First-principles data

At the DFT (PBEsol) level, KI in Pm-3m (+2.4% biaxial strain in the (110) plane, other dimensions held) (remark: without LO-TO splitting) shows a highest optical phonon frequency at Γ of 70 1/cm. As measured, KI (Fm-3m) has a highest zone-centre phonon of 101 cm⁻¹ (film, far-infrared transmission).

At the DFT-LDA level, alpha-alane (aluminum trihydride) shows a wavenumber of the lowest-lying optical phonon at the Brillouin zone centre (negative if imaginary) of 272.9 1/cm.